Calculated properties

Q: What does PBE+D3(BJ) give for tetragonal rutile SnO2 (+2% biaxial strain in the (001) plane)?
A: The volume is 13.0 Å³/atom.
Experimentally, unstrained SnO2 (P42/mnm) has a volume of 11.92 Å³/atom (diffraction).

Q: What does PET-MAD-S 1.6 (machine-learned potential) give for AlGaNAs in P3m1, trigonal (+1.6% biaxial strain in the (0001) plane)?
A: The volume is 16.4 Å³/atom.

Q: What does DFT (PBEsol) give for ZnPb3S4 in R-3m, rhombohedral (at 6 GPa)?
A: The volume is 21.3 Å³/atom.

Task: estimate the SevenNet-l3i5 (machine-learned potential) result for RuTiSr2O6 in P4/mmm, tetragonal.
Answer: volume 12.4 Å³/atom

Task: estimate the MACE-MPA-0 (machine-learned potential) result for Al2Ru in I4/mmm, tetragonal (-0.5% biaxial strain in the (001) plane).
Answer: volume 13.7 Å³/atom

Q: What does PET-OMat-S (machine-learned potential) give for Nb5N6 in P6_3/mcm, hexagonal?
A: The volume is 11.4 Å³/atom.
When Nb5N6 (P63/mcm) is measured, the volume is 11.02 Å³/atom (diffraction).

Task: estimate the DFT (r2SCAN) result for hcp Cu in P63/mmc (+2% biaxial strain in the (0001) plane).
Answer: volume 11.8 Å³/atom
In the lab, unstrained Cu (Fm-3m) shows a volume of 11.49 Å³/atom (180 K, diffraction).

Task: estimate the PET-OMAD-S (machine-learned potential) result for LaYS3 in P3m1 (+2.4% uniaxial strain along [0001]).
Answer: volume 24.5 Å³/atom

Task: estimate the DFT (r2SCAN) result for Ni3Co2Si10 in Immm, orthorhombic (+3% uniaxial strain along [100]).
Answer: volume 12.8 Å³/atom

Task: estimate the rSCAN result for AlCuRu in F-43m, cubic.
Answer: volume 14.9 Å³/atom

Task: estimate the DFT (PBE) result for TiCrCN in Cm, monoclinic (+3.6% uniaxial strain along [010]).
Answer: volume 9.5 Å³/atom

Q: What does PET-OMAD-S (machine-learned potential) give for SnGe in I-4m2 (at 6 GPa)?
A: The volume is 20.9 Å³/atom.